Computed values

We ran GGA-PBEsol on Cd$_4$P$_2$Se in P-6m2, hexagonal (at the lattice parameters of Cd$_4$As$_2$Se) and found that its D(E) averaged from about 0.2 eV below to about 0.2 eV above E$_F$ is 0.077 states/eV per atom. When Cu$_3$AuGe$_4$ in P2/m, monoclinic is calculated with rSCAN, the D(E) averaged from about 0.2 eV below to about 0.2 eV above E$_F$ is 0.323 states/eV per atom. When VNbSi$_2$ in Pmmm, orthorhombic is calculated with GGA-PBEsol, the D(E) averaged from about 0.2 eV below to about 0.2 eV above E$_F$ is 0.642 states/eV per atom and the average v$_F$ is 4.944 10⁵ m/s. When Fe$_4$STe$_3$ in Pmm2, orthorhombic (under biaxial strain of +1% in the (100) plane) is calculated with r2SCAN meta-GGA, the D(E) averaged from about 0.2 eV below to about 0.2 eV above E$_F$ is 0.638 states/eV per atom, the spin polarization near E$_F$ is 16.08 % and the highest spin magnetic moment among all atomic sites is 2.624 μB. We ran GGA-PBEsol on SeMoO$_6$ in P4/mmm, tetragonal (at 7.5 gigapascals) and found that its D(E) averaged from about 0.2 eV below to about 0.2 eV above E$_F$ is 0.383 states/eV per atom. When AgCo$_4$Rh in P-6, hexagonal (under biaxial strain of +3% in the (10-10) plane) is calculated with RPBE, the D(E) averaged from about 0.2 eV below to about 0.2 eV above E$_F$ is 0.970 states/eV per atom, the spin polarization near E$_F$ is -69.45 %, the highest spin magnetic moment among all atomic sites is 1.849 μB and the average of the two in-plane principal stresses (tension taken as positive) is 7.446 GPa. When Ta$_2$HfO$_6$ in P-3m1, trigonal (at the lattice parameters of HfZr$_2$O$_6$) is calculated with r2SCAN meta-GGA, the D(E) averaged from about 0.2 eV below to about 0.2 eV above E$_F$ is 0.469 states/eV per atom. We ran rSCAN on Ti$_2$PbSrS$_6$ in P4/mmm, tetragonal (at 3 gigapascals) and found that its D(E) averaged from about 0.2 eV below to about 0.2 eV above E$_F$ is 0.223 states/eV per atom. We ran GGA-PBE on Cu$_2$HfSc in Pm, monoclinic and found that its D(E) averaged from about 0.2 eV below to about 0.2 eV above E$_F$ is 0.701 states/eV per atom and its average v$_F$ is 2.409 10⁵ m/s. We ran GGA-PBEsol on Ni$_2$Co$_2$GeSi$_3$ in Pm, monoclinic (uniaxial ε_[001] = +2%, ε$_⊥$ = 0) and found that its D(E) averaged from about 0.2 eV below to about 0.2 eV above E$_F$ is 0.351 states/eV per atom, its total energy per atom referenced to zero strain is 4.073 meV/atom and its uniaxial stress (+ tensile, − compressive) is 5.391 GPa. We ran DFT-LDA on KNa3Ga6 in I4mm (at 1.5 GPa) and found that its D(E) averaged from about 0.2 eV below to about 0.2 eV above E$_F$ is 0.071 states/eV per atom. When a sheet of VWSe4 (+4% biaxial strain in its plane) is calculated with vdW-DF-cx, the D(E) averaged from about 0.2 eV below to about 0.2 eV above E$_F$ is 0.566 states/eV per atom, the spin polarization near E$_F$ is -9.13 % and the highest spin magnetic moment among all atomic sites is 0.304 μB. We ran GGA-PBEsol on Pb$_4$Pd in Ccce, orthorhombic (remark: doubtful) and found that its D(E) averaged from about 0.2 eV below to about 0.2 eV above E$_F$ is 0.506 states/eV per atom. When MnTe in P6$_3$/mmc, hexagonal (at 2 gigapascals) is calculated with revPBE (remark: doubtful), the D(E) averaged from about 0.2 eV below to about 0.2 eV above E$_F$ is 0.394 states/eV per atom. We ran SCAN on a 2D slab of NbSe$_2$ and found that its D(E) averaged from about 0.2 eV below to about 0.2 eV above E$_F$ is 0.884 states/eV per atom. When Ta$_3$HfSi$_4$ in Pmm2, orthorhombic (at 10 gigapascals) is calculated with r2SCAN meta-GGA, the D(E) averaged from about 0.2 eV below to about 0.2 eV above E$_F$ is 0.367 states/eV per atom. We ran GGA-PBE on a 2D slab of TaSe$_2$ (uniaxial strain of +2% in the sheet plane, transverse to the shortest primitive vector) and found that its D(E) averaged from about 0.2 eV below to about 0.2 eV above E$_F$ is 0.804 states/eV per atom, its total energy per atom referenced to zero strain is 3.685 meV/atom and its σ$_{2D}$ (uniaxial, tensile positive) is 1.749 N/m. We ran DFT-LDA on Li2AsCl in P-6m2 (at 6 GPa) (remark: doubtful) and found that its D(E) averaged from about 0.2 eV below to about 0.2 eV above E$_F$ is 0.104 states/eV per atom. We ran DFT-LDA on Ti$_2$CS$_2$ in I4/mmm, tetragonal (at 2 gigapascals) (remark: doubtful) and found that its D(E) averaged from about 0.2 eV below to about 0.2 eV above E$_F$ is 0.285 states/eV per atom. When GeSiCSn in P3m1 (-2.4% uniaxial strain along [11-20]) is calculated with r2SCAN meta-GGA, the D(E) averaged from about 0.2 eV below to about 0.2 eV above E$_F$ is 0.050 states/eV per atom. When Sr2IrO4 in I4/mmm is calculated with DFT-LDA, the D(E) averaged from about 0.2 eV below to about 0.2 eV above E$_F$ is 0.552 states/eV per atom. We ran r2SCAN meta-GGA on NiCoRuSi$_6$ in P3m1, trigonal (under uniaxial strain of +2% in the [1-100] direction) and found that its D(E) averaged from about 0.2 eV below to about 0.2 eV above E$_F$ is 0.308 states/eV per atom. When IrRu$_5$ in R32, rhombohedral (uniaxial ε_[11-20] = -3%, ε$_⊥$ = 0) is calculated with r2SCAN meta-GGA, the D(E) averaged from about 0.2 eV below to about 0.2 eV above E$_F$ is 0.787 states/eV per atom, the total energy per atom referenced to zero strain is 26.23 meV/atom and the uniaxial stress (+ tensile, − compressive) is -21.00 GPa. When LuYTi2O6 in P4/mmm is calculated with AM05, the D(E) averaged from about 0.2 eV below to about 0.2 eV above E$_F$ is 0.374 states/eV per atom. Experiment gives Ni (Fm-3m) an ordered moment of 0.62 μB (for Ni, neutron scattering). When hcp Ni in P6$_3$/mmc, hexagonal is calculated with DFT-LDA, the D(E) averaged from about 0.2 eV below to about 0.2 eV above E$_F$ is 1.989 states/eV per atom, the spin polarization near E$_F$ is -81.84 % and the highest spin magnetic moment among all atomic sites is 0.641 μB. When Pd$_5$Fe$_4$Mn in P2/m, monoclinic is calculated with GGA-PBEsol, the D(E) averaged from about 0.2 eV below to about 0.2 eV above E$_F$ is 0.694 states/eV per atom, the spin polarization near E$_F$ is -58.01 % and the highest spin magnetic moment among all atomic sites is 3.593 μB. We ran WC on Al$_5$Ni in C2/m, monoclinic (under biaxial strain of +4.5% in the (001) plane) and found that its D(E) averaged from about 0.2 eV below to about 0.2 eV above E$_F$ is 0.424 states/eV per atom. We ran PW91 on AgScC$_2$ in P4/nmm, tetragonal and found that its D(E) averaged from about 0.2 eV below to about 0.2 eV above E$_F$ is 0.222 states/eV per atom. When HgGe$_2$SnTe$_5$ in P3m1, trigonal is calculated with r²SCAN+rVV10, the D(E) averaged from about 0.2 eV below to about 0.2 eV above E$_F$ is 0.517 states/eV per atom. When Ni$_4$SiGe$_3$ in Pm, monoclinic (+3% biaxial strain parallel to (100), zero out-of-plane strain) is calculated with GGA-PBEsol, the D(E) averaged from about 0.2 eV below to about 0.2 eV above E$_F$ is 0.327 states/eV per atom and the average of the two in-plane principal stresses (tension taken as positive) is 8.676 GPa. When TaTiPb$_2$O$_6$ in P4/mmm, tetragonal is calculated with r2SCAN meta-GGA, the D(E) averaged from about 0.2 eV below to about 0.2 eV above E$_F$ is 0.289 states/eV per atom. We ran GGA-PBEsol on In$_4$PO$_4$I in C2/m, monoclinic and found that its D(E) averaged from about 0.2 eV below to about 0.2 eV above E$_F$ is 0.330 states/eV per atom.